Calculated properties

CCrNNb (P3m1) by PBEsol → calculated density 7.441 g/cm^3, mean nearest-neighbor separation 2.085 angstrom, cell length a 2.836 angstrom, c-axis lattice parameter 5.476 angstrom, average nearest-neighbor distance at the 6-coordinate Cr site 2.054 angstrom
Pb2Pd (I4/mcm), at 1.5 GPa by PBEsol → cell length a 6.838 angstrom, c-axis lattice parameter 5.779 angstrom, calculated density 12.80 g/cm^3, mean nearest-neighbor separation 2.924 angstrom, minimum first-shell distance around Pb 2.941 angstrom, maximum first-shell bond length around lead 3.643 angstrom [expt.: Pb2Pd (CuAl2 type (C16), I4/mcm) at ambient pressure: a = 6.84, c = 5.82 Å]
N2OSi2 (Cmc2_1), +2.4% uniaxial strain along [100], other dimensions held by PBE → average electron effective mass 0.47 m0
AsBi2O8V (I-4), -0.8% biaxial strain in the (110) plane by PET-OMat-S (machine-learned potential) → E(ε) − E(0) 0.989 meV/atom, mean in-plane stress (negative in compression) -1.552 GPa
ZrSe3 (P21/m), +1% uniaxial strain along [010] by r2SCAN+rVV10 → calculated bandgap energy 0.67 eV [expt.: unstrained ZrSe3 (ZrSe3 type, P21/m): optical gap 1.25 eV]
IrO4Sr2 (I4/mmm) by LDA → volume 13.2 Å3/atom [expt.: IrO4Sr2 (I41/acd): volume 13.89 Å³/atom (diffraction)]
TiZr2O6 (Immm), at 4 GPa by PBEsol → volume 10.1 Å3/atom
As2O7Sn2 (P2_1/c) by PBEsol → heat of formation -1.27 eV per atom
ordered Hf0.6Ti0.4N (R-3m), -0.5% uniaxial strain along [11-20] by PBE → c-axis lattice parameter 38.30 angstrom, calculated density 10.66 g/cm^3, mean nearest-neighbor separation 2.202 angstrom, minimum first-shell distance around Ti 2.173 angstrom, maximum first-shell bond length around titanium 2.197 angstrom, mean transverse normal strain 0.127 %
Tl2MnGeTe4 (I-42m), +2.4% biaxial strain in the (001) plane, other dimensions held by PBEsol → mean nearest-neighbor separation 2.830 angstrom, minimum first-shell distance around Mn 2.707 angstrom, maximum first-shell bond length around manganese 2.707 angstrom
AgAlO2 (I4mm), at 8 GPa by optB88-vdW → volume 13.2 Å3/atom [expt.: AgAlO2 (P63/mmc) at ambient pressure: volume 11.09 Å³/atom (diffraction)]
GeO6SiTi (P2), -3% uniaxial strain along [010] by PET-OMAD-S (machine-learned potential) → E(ε) − E(0) 2.558 meV/atom, applied uniaxial stress (σ > 0 for tension) -1.594 GPa